DFT results

Compound; Symmetry; System; lab value; Method; Remark; Result
triclinic Ag3Co2F7; P1, triclinic; start: HSE06; -; spin-polarised G₀W₀@HSE06; -; margin from the conduction edge up to the lowest empty d level by G0W0 from HSE06 3.03 eV
tetragonal Eu5Nb4SbO20; I4_1/a, tetragonal; -; -; DFT-r2SCAN; the magnetic order is undecided; "largest atomic moment 5.96 μB; magnetisation 0.00 T"
monoclinic TiSeI; P2_1/m, monoclinic; bands: r2scan, kelvin: 600; -; r²SCAN+DMFT on the frontier bands at 600 K, paramagnetic; -; "paramagnet's gap by DMFT on the frontier bands 0.0 eV; mass enhancement by DMFT on the frontier bands 1.4; paramagnet's lasting local moment along one axis by DMFT on the frontier bands 0.3 μB"
cubic PdBi2; Pa-3, cubic; compare: structure; PdBi2 (I4/mmm): volume = 24.46 Å³/atom (diffraction); DFT-PBE; -; "volume in PBE 26.55 Å³ per atom; formation energy in PBE -0.196 eV per atom"
rhombohedral Li7MgN3; R-3m, rhombohedral; start: r²SCAN; -; GW (G₀W₀@r²SCAN); -; calculated band gap 3.21 eV
LiCaZnO2F; P3m1; -; -; DFT-HSE06; -; "calculated least direct gap 4.16 eV; density 3.55 g/cm³"
Mn3(PO4)2; Cmce; -; Mn3(PO4)2 (P21/c): volume = 12.00 Å³/atom (diffraction); r²SCAN+U; -; volume 10.9 Å³/atom
Ba5O3I4; Imm2; -; -; r²SCAN+rVV10; -; net magnetic moment 0.00 μB/atom